Simulation summary

DFT-PBEsol gives samarium arsenate (SmAsO4) (I41/a) ([100] axis strained by -3.6%, remaining dimensions unchanged) a largest on-site spin moment of 4.948 μB, a strain-induced change in total energy of 11.92 meV/atom and a uniaxial stress σ (positive in tension) of -8.775 GPa.
LAK predicts that tetragonal silver gallium sulfide (remark: doubtful: it includes the strain energy of another functional's geometry) has a formation enthalpy of -0.75 eV/atom. Measurements on it find a formation enthalpy of -302.8 kJ/mol (298 K, EMF).
PET-MAD-S 1.6 (machine-learned potential) predicts that InGaAsSb (P3m1) has a bulk modulus of 52 GPa.
DFT (LDA) predicts that PbMgS2 (P3m1) has a volume of 27.5 Å³ per atom.
Tersoff (force field) predicts that alpha-quartz silica (P3221) ((0001) in-plane biaxial strain of +3%) has a strain-induced change in total energy of 8.073 meV/atom and a mean in-plane stress (negative in compression) of 3.137 GPa.
DFT-PBEsol predicts that a 2D sheet of HSnPS3 has a calculated smallest direct gap of 2.179 eV.
LAK predicts that WMo3 (P4/mmm) (remark: doubtful) has a mean Fermi velocity ⟨vF⟩ of 6.253 10⁵ m/s.
PET-OMat-S (machine-learned potential) predicts that TlGaSeTe (Fmmm) (uniaxially strained by +1% along [100]) has a volume of 30.5 Å³ per atom.
SevenNet-l3i5 (machine-learned potential) gives GaAl2BAs4 (Cm) a ΘD (elastic) of 320.1 K.
MACE-MPA-0 (machine-learned potential) gives InCuO (P2/c) (remark: doubtful: it relaxed to a cell whose proportions differ from the given one's by over 8%; without LO-TO splitting) an ω_max(Γ) of 604 cm⁻¹.
DFT-PBEsol predicts that Rb2Ca2Cl5Br (Cmmm) (remark: without LO-TO splitting) has an ω_max(Γ) of 279 cm⁻¹.
DFT-PBEsol predicts that NaLaTiNbO6 (F-43m) has an average DOS within approximately ±0.2 eV of the Fermi level of 0.209 states/eV per atom.
DFT (LDA) predicts that a 2D sheet of vanadium disulfide (VS2) has an average DOS within approximately ±0.2 eV of the Fermi level of 0.749 states/eV per atom, a DOS spin polarization near EF of -15.13 % and a largest on-site spin moment of 0.573 μB.
DFT-PBEsol gives AlB2-type tantalum diboride ((0001) in-plane biaxial strain of +0.75%) a volume of 9.1 Å³ per atom. Measurements on unstrained TaB2 (P6/mmm) find a volume of 8.90 Å³/atom (diffraction).
rigid-ion Morse (force field) gives ilmenite-type zinc metastannate (R-3) ((0001) plane strained biaxially by +3%, remaining dimensions unchanged) a strain-induced change in total energy of 23.31 meV/atom and a mean in-plane stress (negative in compression) of 10.26 GPa.
HSE06@PBE gives ordered AlAs0.25P0.75 (P-43m) a calculated smallest direct gap of 1.995 eV.
DFT-PBE gives MgCdSn2O6 (R3) a volume of 12.5 Å³ per atom.
rev-vdW-DF2 predicts that V2Al5 (P4/mbm) ((001) in-plane biaxial strain of -0.5%) has an average DOS within approximately ±0.4 eV of the Fermi level of 0.573 states/eV per atom.
WC predicts that HfZr2SiO8 (Cm) (on the lattice of HfZr2TiO8) has an electron band mass of 0.93 m0.
GW (G0W0@PBE) gives SiC3 (P-4m2) ((001) plane strained biaxially by +4.5%, remaining dimensions unchanged) a calculated smallest direct gap of 2.648 eV.
DFT-PBE predicts that CsGeI2Br (Pmmm) has a maximum first-shell Br–neighbour separation r_max of 2.764 angstrom.
DFT-PBE predicts that Hf3TiO8 (P-43m) has a volume of 10.9 Å³ per atom.
Tersoff (force field) gives GeSi5 (I-4m2) (-1.5% biaxial strain in the (110) plane) (remark: without LO-TO splitting) an ω_max(Γ) of 539 cm⁻¹.
SCAN predicts that Co2AgAl3 (Cm) (remark: doubtful: it includes the strain energy of another functional's geometry) has a formation enthalpy of -0.22 eV/atom.